demicheleite-(Br) (bismuth sulfide bromide), (010)-plane biaxial strain: +3.6%, cell clamped out of plane by r2SCAN+D3(BJ) -> calculated VBM–CBM gap 2.39 eV; vs lab value: unstrained BiSBr (SbSI type, Pnma): band gap 1.88 eV
Na2TlNbO4 in I-42m, +2% biaxial strain in the (110) plane by optB86b-vdW -> hole effective mass (harmonic mean over directions) 3.046 m0
MgCdHg4P4 in C2/m by GGA-PBEsol -> volume per atom 21.0 Å³/atom
carbon disulphide (CS2) in No. 136, 2 GPa by GW (G₀W₀@r2SCAN) -> calculated VBM–CBM gap 4.76 eV
Sn3SiS4Se4 in No. 10, under biaxial strain of +1.5% in the (100) plane by HSE06+D3 -> maximum first-shell bond length around sulfur 2.584 angstrom, (100) out-of-plane strain -1.146 %
NbSnSe4, two-dimensional crystal, both in-plane lattice constants changed by +1% by PET-OMat-S (machine-learned potential) -> strain energy E_s 1.650 meV/atom, mean in-plane 2D stress (positive = tensile) 0.604 N/m
ordered Sn0.375Ge0.375Si0.25 in No. 160 by GGA-PBEsol -> mean density of states in a window of roughly ±0.2 eV centred on E_F 0.164 states/eV per atom
Lu2In2SeS5 in No. 8 by PET-OMat-S+D3(BJ) (machine-learned potential) -> K_0 39 GPa
ordered Ba0.5Sr0.5F in No. 166 by r²SCAN -> E_f -3.12 eV atom⁻¹
HgMnH6 in No. 12 by r2SCAN+rVV10 -> mean density of states in a window of roughly ±0.2 eV centred on E_F 0.077 states/eV per atom, degree of spin polarisation around E_F 3.09 %, largest atomic spin magnetic moment 3.140 μB
PbCdS2 in No. 156 by GGA-PBEsol -> calculated VBM–CBM gap 1.07 eV
GaAl2S3 in C2/m by SevenNet-0+D3(BJ) (machine-learned potential) -> minimum optical phonon frequency ω_min at the Γ point (imaginary modes negative) 41.11 cm^-1
Ca3MgGe4O12 in No. 6 by r²SCAN -> electron band mass 0.48 m0
ZrRhAl5 in No. 123 by PET-OMAD-S (machine-learned potential) -> volume per atom 16.6 Å³/atom
lanthanum zirconate (La2Zr2O7) in No. 4 by HSE -> calculated smallest valence-to-conduction band gap at the same k-point 5.545 eV
Ca2SiSe4 in No. 65 by SevenNet-l3i5 (machine-learned potential) -> polycrystalline shear modulus in the Voigt-Reuss-Hill approximation 23.05 GPa, VRH Young's modulus 58.45 GPa, Poisson's ratio (Voigt–Reuss–Hill average) 0.268, v_L (polycrystal) 4.460 km s⁻¹, shear sound speed (polycrystalline) 2.511 km s⁻¹, Debye characteristic temperature from elastic data 275.5 K
Ni3In in No. 221, FM by TPSS (remark: doubtful: it includes the strain energy of another functional's geometry) -> E_f -0.06 eV atom⁻¹; vs lab value: Ni3In (P63/mmc): formation enthalpy -47.1 kJ/mol, or -0.122 eV per atom (at 298 K)
niobium monoselenide (NbSe) in No. 187 by GGA-PBEsol -> volume per atom 17.3 Å³/atom
Sc3As2Se in No. 12, ordered, space group C2/m by HSE -> mean density of states in a window of roughly ±0.4 eV centred on E_F 0.265 states/eV per atom
Li2CuCl3 in No. 139 by HSEsol -> electron band mass 0.38 m0
stannite Cu2HgSnS4, uniaxial strain ∥ [100]: -3% by r²SCAN -> volume per atom 21.2 Å³/atom
C10H8Br2Cl2N2Pd in No. 2 by sX-LDA -> calculated smallest valence-to-conduction band gap at the same k-point 3.865 eV, hole effective mass (harmonic mean over directions) 1.557 m0
Ag2HgSiOTe3 in No. 8 by r²SCAN -> volume per atom 28.3 Å³/atom
SrCu3Al2 in No. 191 by SevenNet-0 (machine-learned potential) -> K_0 79 GPa